Computed values

orthorhombic SrSnS₃ (space group Pnma, No. 62); r²SCAN; atomic volume: 23.0 Å3/atom
monoclinic GaPoBr (space group P2₁/c, No. 14); r²SCAN+rVV10; atomic volume: 32.7 Å3/atom
Ti2.25Ta0.75Ge (space group I-4), random alloy; r²SCAN; atomic volume: 16.8 Å3/atom
ZrNb3C4 (space group R-3m); r²SCAN; atomic volume: 11.7 Å3/atom
Ti2Al0.75Sn0.25C (space group P63/mmc), random alloy; r²SCAN; atomic volume: 14.1 Å3/atom
monoclinic CuCdAlS₃ (space group Cm, No. 8); r²SCAN; atomic volume: 20.5 Å3/atom
Cr₀.₂₅Ta₀.₇₅B₂ (space group P6/mmm, No. 191), random solid solution; r²SCAN; atomic volume: 8.9 Å3/atom
CoNiB (space group I4/mcm, No. 140), random solid solution; r²SCAN; atomic volume: 8.6 Å3/atom
YScSi₂O₇ (space group C2/m, No. 12), random solid solution; r²SCAN; atomic volume: 12.2 Å3/atom
Cu2ZnSn0.75Ge0.25S4 (space group Pmn21), random alloy; r²SCAN; atomic volume: 19.5 Å3/atom
Ni₀.₇₅Sn₀.₂₅O (space group P1, No. 1), random solid solution; r²SCAN+U (remark: The cell didn't keep the structure that is given, since its atoms moved up to 2.6 Å from their sites and it was strained by 18%, so its values are those of a distorted form); atomic volume: 11.2 Å3/atom
monoclinic ZnC₄N₂S₄O₈F₁₂ (space group P2₁/c, No. 14); r²SCAN+rVV10; atomic volume: 12.3 Å3/atom [lab value: volume = 13.41 Å³/atom (153 K, diffraction)]